First-principles data

BaCu2SnSe4 (space group Ama2), -3% biaxial strain in the (001) plane; HSEsol; calculated band gap 1.33 eV; vs measured: unstrained BaCu2SnSe4 (Ama2): band gap 1.72 eV (powder)
Sc₃GaO₆ (space group R3), pressurized to 4 GPa; DFT (LDA); change in volume -1.866 %